DFT results

* Hg₃In₂S₆ in R3, #146: HSE06 theoretical minimum direct energy gap 1.51 eV
* B₂CsO₆Ta in Pmn2₁, #31: HSE06 theoretical minimum direct energy gap 5.38 eV, volumetric mass density 4.89 g/cc, energy relative to the most stable decomposition products -23 meV per atom
* MgInCl3 in P63/mmc: HSE06 theoretical minimum direct energy gap 4.64 eV
* Al₂MgN₄Si in Pmn2₁, #31: HSE06 theoretical minimum direct energy gap 5.80 eV
* AgIn2Te3I in P1: HSE06 theoretical minimum direct energy gap 1.64 eV, theoretical energy gap including spin-orbit interaction 1.41 eV
* MgMo₃S₄ in P1̄, #2: r2SCAN theoretical minimum direct energy gap 1.44 eV
* BaCdS₂ in Pmc2₁, #26: HSE06 theoretical minimum direct energy gap 2.36 eV, theoretical energy gap including spin-orbit interaction 2.34 eV
* As₃Mg₂PSi₂ in C2, #5: HSE06 theoretical minimum direct energy gap 1.83 eV, theoretical energy gap including spin-orbit interaction 1.80 eV
* anti-Ruddlesden-Popper OP₂Sr₄ in I4/mmm, #139: HSE06 theoretical minimum direct energy gap 1.98 eV, theoretical energy gap including spin-orbit interaction 1.90 eV
* Ca₂Cl₂S in P3̄m1, #164: HSE06 theoretical minimum direct energy gap 5.40 eV
* Na2MgBr4 in Cmmm: HSE06 theoretical minimum direct energy gap 5.41 eV, theoretical energy gap including spin-orbit interaction 5.27 eV
* Ca₄O₁₀Sn₃ in Cmce, #64: r2SCANh theoretical minimum direct energy gap 4.22 eV, volumetric mass density 4.583 g/cc, energy relative to the most stable decomposition products 237 meV per atom
* LiInO2 in I41/amd: HSE06 theoretical minimum direct energy gap 4.10 eV
* BaO₅Ti₂ in Pnma, #62: HSE06 theoretical minimum direct energy gap 4.74 eV, theoretical energy gap including spin-orbit interaction 4.53 eV; vs observed: BaO5Ti2 (C2): band gap = 3.4 eV (single crystal, optical absorption edge)
* RbAlSiO4 in Pna21: PBE0 theoretical minimum direct energy gap 6.92 eV, theoretical energy gap including spin-orbit interaction 6.92 eV, volumetric mass density 3.12 g/cc, energy relative to the most stable decomposition products -48 meV per atom; vs observed: density = 3.14 g/cm³
* NaAlP in C2/m: HSE06 theoretical minimum direct energy gap 1.90 eV
* ScGaO3 in P63/mmc: HSE06 theoretical minimum direct energy gap 4.82 eV
* Al₂Se₃ in Cc, #9: HSE06 theoretical minimum direct energy gap 2.92 eV; vs observed: band gap = 3.1 eV
* Ga₄O₉Sr₃ in P1̄, #2: HSE06 theoretical minimum direct energy gap 4.70 eV
* BC₄LiN₄ in P4̄3m, #215: HSE06 theoretical minimum direct energy gap 8.12 eV
* BaCaSi in Pnma, #62: HSE06 theoretical minimum direct energy gap 0.66 eV
* AgF₆P in Fm3̄m, #225: HSE06 theoretical minimum direct energy gap 5.47 eV
* β-B₃Si: HSE06 theoretical minimum direct energy gap 2.22 eV; vs observed: band gap = 2.0 eV (diffuse reflectance)
* CaO₄Ru in P1̄, #2: HSE06 theoretical minimum direct energy gap 2.34 eV, volumetric mass density 4.37 g/cc, energy relative to the most stable decomposition products 50 meV per atom